{"compound": "CrCuSe2", "space_group": "R3m, No. 160", "system": "(11-20) slab, film thickness 3.7 Å", "method": "DFT-PBEsol", "mean distance to the nearest neighbour [Å]": 2.354, "distance between the film's outermost nuclei [Å]": 2.412, "shortest distance between two atoms [Å]": 2.344}
{"compound": "Se4Ti3", "space_group": "P63/m, No. 176", "system": "(0001) slab, film thickness 8.9 Å", "method": "DFT-PBE", "work function [eV]": 4.48}
{"compound": "GaAl3PSb3", "space_group": "Cm", "system": "(010) surface, 10.6 Å film", "method": "DFT-PBEsol", "surface energy [J/m2]": 0.61}
{"compound": "LiNbO3-type LiO3Ta", "lab value": "shear modulus 92.02 GPa (trigonal, 298 K, Hill average of single-crystal elastic constants), Young's modulus 200 GPa (approximate value), C11 233.3 GPa (296 K, ultrasonic velocities), C12 47 GPa (single crystal, 298 K), C13 80 GPa (single crystal, 298 K, constant field), C33 271 GPa (single crystal, 298 K, constant electric field)", "method": "DFT-r2SCAN", "shear modulus (Hill average) [GPa]": 92.92, "Young's modulus (Hill average) [GPa]": 226.3, "elastic constant C11 [GPa]": 241.4, "elastic constant C12 [GPa]": 53.26, "elastic constant C13 [GPa]": 84.87, "elastic constant C33 [GPa]": 285.1}
{"compound": "SrSi2", "space_group": "R-3m", "system": "(11-20) surface, 3.9 Å film", "method": "DFT-PBE", "remark": "doubtful: it includes the strain energy of another functional's geometry", "surface energy [J/m2]": 0.75}
{"compound": "Al2SSe", "space_group": "P-6m2, No. 187", "system": "neutral Al on the Se site (Al(Se)), supercell size: 32 atoms", "method": "r2SCAN+D3(BJ)", "remark": "doubtful: the moment doesn't fit the electron count, so bands are partly filled on this k-mesh", "net spin moment of the cell [μB]": 0.796, "largest spin moment on one atom [μB]": 0.054}
{"compound": "AlN3ScY", "space_group": "P3m1, No. 156", "system": "(11-20) slab, film thickness 9.5 Å", "method": "DFT-PBE", "remark": "doubtful: it includes the strain energy of another functional's geometry", "surface energy [J/m2]": 1.83}
{"compound": "BiCl8Hg3S2Sb", "space_group": "Cm, No. 8", "method": "rVV10", "energy of formation [eV/atom]": -0.85}
{"compound": "BaHfO6SrTi", "space_group": "Cm, No. 8", "method": "r2SCAN0", "theoretical band gap [eV]": 4.98}
{"compound": "Al", "system": "slab model of the (110) surface, about 10 Å thick, with cobalt in place of the outermost aluminum", "method": "DFT (LDA)", "density of states within about 0.2 eV of the Fermi level [states/eV per atom]": 0.642}
{"compound": "HfSnSSe3", "space_group": "P3m1", "system": "neutral Hf vacancy, 24-atom cell, from the pure elements", "method": "DFT-PBE", "remark": "doubtful: it includes the strain energy of another functional's geometry", "defect formation energy [eV]": 6.94}
{"compound": "In2SSe", "space_group": "P63mc, No. 186", "system": "nanosheet, number of layers: 2", "method": "r2SCAN+D3(BJ)", "remark": "doubtful", "electron affinity [eV]": 4.43}
{"compound": "AlLu4NbO10", "space_group": "Cc, No. 9", "system": "neutral O vacancy (V(O)) (site 4 of 10), supercell size: 32 atoms, reference: pure elements", "method": "DFT-PBE", "defect formation energy [eV]": 5.93}
{"compound": "GeO4Sn", "space_group": "P21/c, No. 14", "system": "(010) slab, film thickness 9.8 Å", "method": "HSE06@PBE", "ionization energy [eV]": 9.00}
{"compound": "AsIn3P2", "space_group": "Imm2, No. 44", "system": "(010) slab, film thickness 12.8 Å", "method": "MS2", "remark": "doubtful: it includes the strain energy of another functional's geometry", "surface energy [J/m2]": 0.68}
{"compound": "HfTi3O8", "space_group": "Cmmm", "system": "neutral Ti vacancy (site 2 of 2), 24-atom cell, from the pure elements", "method": "DFT-PBEsol", "defect formation energy [eV]": 15.54}
{"compound": "B2NbTi", "space_group": "Amm2, No. 38", "system": "(010) slab, film thickness 9.9 Å", "method": "DFT-PBE", "work function [eV]": 3.86}
{"compound": "BaPt10Sr", "space_group": "P6/mmm, No. 191", "method": "MACE-MPA-0 (machine-learned potential)", "volume [Å³/atom]": 19.6}
{"compound": "Mg2S3SeZn2", "space_group": "P3m1, No. 156", "method": "DFT-PBEsol", "lattice constant a [Å]": 3.939, "lattice constant c [Å]": 12.90, "density [g/cm³]": 3.396, "mean distance to the nearest neighbour [Å]": 2.376, "shortest distance between two atoms [Å]": 2.324}
{"compound": "Cs2F6FeNa", "space_group": "Fm-3m, No. 225", "system": "(110) slab, film thickness 12.3 Å", "method": "DFT-PBEsol", "theoretical band gap [eV]": 0.94}
{"compound": "Al2CS", "space_group": "R3m, No. 160", "system": "(11-20) slab, film thickness 6.8 Å", "method": "DFT-PBEsol", "electron affinity [eV]": 4.11}
{"compound": "Hg5Se2Te3", "space_group": "C2, No. 5", "system": "(100) slab, film thickness 10.3 Å", "method": "revPBE", "remark": "doubtful: the cells may differ in a second way, such as a distortion that only some of them made, so their differences needn't come from the stated change", "electron affinity [eV]": 4.03}
{"compound": "211 MAX phase AlCV2", "system": "In-on-Al substitution (In(Al)), on 1 of 8 sublattice sites", "method": "DFT-PBEsol", "density of states within about 0.4 eV of the Fermi level [states/eV per atom]": 0.570}
{"compound": "3R-MoSe2", "space_group": "R3m, No. 160", "system": "nanosheet, number of layers: 4", "method": "TPSS", "hole mass (harmonic mean over directions) [m_e]": 0.871}